According to PET-OMat-S (machine-learned potential), CoGaLa2O6 in #148 (remark: without LO-TO splitting) has a highest zone-center phonon of 675 cm-1. According to PBEsol, ordered Al0.5In0.25Ga0.25As0.25Sb0.75 in #38 (remark: without LO-TO splitting) has a highest zone-center phonon of 320 cm-1. According to HSE06, ordered Hg0.25Zn0.5Cd0.25S0.25Se0.75 in #8 (remark: without LO-TO splitting) has a highest zone-center phonon of 269 cm-1. According to PET-MAD-S 1.6 (machine-learned potential), Sc2S in P-3m1 (+2.4% uniaxial strain along [1-100]) (remark: without LO-TO splitting) has a highest zone-center phonon of 323 cm-1. At the r2SCAN level, CrTi2Mg in #123 (constrained to the MgTi2Mo lattice) (remark: without LO-TO splitting) shows a highest zone-center phonon of 296 cm-1. At the SevenNet-l3i5 (machine-learned potential) level, Ga2PtRh3 in #10 (remark: without LO-TO splitting) shows a highest zone-center phonon of 230 cm-1. At the PBEsol level, Ga5P3Sb2 in Imm2 (remark: without LO-TO splitting) shows a highest zone-center phonon of 368 cm-1. According to PBEsol, Al5Ir4Ti in #123 (remark: without LO-TO splitting) has a highest zone-center phonon of 444 cm-1. According to PBEsol, epsilon-tantalum(III) nitride in #189 (at 8 GPa) (remark: without LO-TO splitting) has a highest zone-center phonon of 734 cm-1. According to r2SCAN, Hg2ZnSeTe2 in Imm2 (remark: without LO-TO splitting) has a highest zone-center phonon of 177 cm-1. According to PBEsol, WGeSi in #22 (remark: without LO-TO splitting) has a highest zone-center phonon of 346 cm-1. According to PET-MAD-S 1.6 (machine-learned potential), PbSi3CGe3 in Pmm2 (+3.6% biaxial strain in the (100) plane, other dimensions held) (remark: without LO-TO splitting) has a highest zone-center phonon of 684 cm-1. At the r2SCAN level, PbIrNb in #216 (remark: without LO-TO splitting) shows a highest zone-center phonon of 179 cm-1. According to HSE06, CoNiTa4 in #97 (remark: without LO-TO splitting) has a highest zone-center phonon of 339 cm-1. At the PBEsol level, Pd2Ni3Co in #156 (remark: without LO-TO splitting) shows a highest zone-center phonon of 295 cm-1. According to HSE06, GaAl2B2P5 in #8 (+1.5% [010] uniaxial strain) (remark: without LO-TO splitting) has a highest zone-center phonon of 709 cm-1. At the MACE-MPA-0 (machine-learned potential) level, CuPtTa in #187 (remark: without LO-TO splitting) shows a highest zone-center phonon of 235 cm-1. At the PET-MAD-S 1.6 (machine-learned potential) level, ordered HgSe0.5Te0.5 in #156 (constrained to the Cd2SeTe lattice) (remark: without LO-TO splitting) shows a highest zone-center phonon of 177 cm-1. According to r2SCAN, Mn (elemental manganese) in #166 (at 15 GPa) (remark: without LO-TO splitting) has a highest zone-center phonon of 317 cm-1. At the HSE06 level, WTi4C4 in #87 (remark: without LO-TO splitting) shows a highest zone-center phonon of 722 cm-1. At the r2SCAN level, ordered Ta0.5Nb0.5PtAu4 in #12 (constrained to the TaNbPt2Pd8 lattice) (remark: without LO-TO splitting) shows a highest zone-center phonon of 241 cm-1. According to HSE06, ZnAuPd in #8 (remark: without LO-TO splitting) has a highest zone-center phonon of 188 cm-1. In the lab, LuPO4 (I41/amd) shows a highest zone-centre phonon of 1067 cm⁻¹ (295 K, micro-Raman). At the r2SCAN level, zircon-type LuPO4 in I41/amd (remark: without LO-TO splitting) shows a highest zone-center phonon of 1068 cm-1. At the SevenNet-0 (machine-learned potential) level, CdPbO3 in R-3 (remark: without LO-TO splitting) shows a highest zone-center phonon of 499 cm-1.